Calculated properties

With GLLB-SC, we obtain for ordered SrSi$_{0.5}$Ge$_{0.5}$H$_6$ (R-3m, No. 166) (+2.4% (0001) biaxial strain, out-of-plane dimension fixed) a CBM effective mass of 0.36 m_e.
Calculations on C$_{20}$H$_{18}$ (C2, No. 5) ((001) in-plane biaxial strain of +3.6%) with r2SCAN+D3(BJ) yield a volume of 9.0 Å³ per atom. Experiment gives unstrained C20H18 (C2) a volume of 9.16 Å³/atom (130 K, diffraction).
With PET-OMat-S (machine-learned potential), we obtain for ordered Ge$_{0.5}$Sn$_{0.5}$ZrC (I-4m2, No. 119) a volume of 19.7 Å³ per atom.
With PBEsol, we obtain for Y3Co3Sn (Cmcm) (remark: without LO-TO splitting) a highest-frequency Γ mode without LO–TO splitting of 283 cm-1.
Calculations on ordered GaAs$_{0.25}$Sb$_{0.75}$ (I-42m, No. 121) with vdW-DF-C09 yield a heat of formation of -0.16 eV atom⁻¹.
With HSEsol, we obtain for AgAlLiS$_4$Tl (I-4, No. 82) a calculated bandgap energy of 2.18 eV.
With r²SCAN, we obtain for KYIn2Cl6 (R3) (+4.5% shear strain between [1-100] and [0001]) (remark: doubtful: two programs disagree under PBEsol) a CBM effective mass of 0.98 m_e.
With PBEsol, we obtain for EuCo4P3 (P4/mmm) (-1% biaxial strain in the (001) plane) a lattice parameter along the a axis of 3.606 Å, a c of 8.073 Å, a density of 7.601 g/cc, a mean distance to the closest neighbouring atom of 2.270 Å, a minimum first-shell distance around Co of 2.159 Å and a first-shell Co bond distance (max.) of 2.218 Å.
Calculations on ScHf2N3 (P-3m1) with HSE06 yield a heat of formation of -1.92 eV atom⁻¹.
Calculations on Al$_5$Ni$_3$Pt$_2$ (C2/m, No. 12) ((001) in-plane biaxial strain of -1.5%) with optB88-vdW yield a density of states within about 0.2 eV of the Fermi energy of 0.378 states/eV per atom.
With PET-OMat-S (machine-learned potential), we obtain for CsI$_5$In$_4$ (R-3m, No. 166) a lowest zone-centre optic mode frequency (negative when imaginary) of 20.56 cm-1.
With HSE06, we obtain for Cr$_2$GaNaO$_8$ (C2/m, No. 12) ((100) in-plane biaxial strain of +1.2%) a calculated min. direct gap of 3.753 eV, a strain energy of 1.143 meV atom⁻¹ and an average in-plane stress (tensile positive) of 1.312 GPa.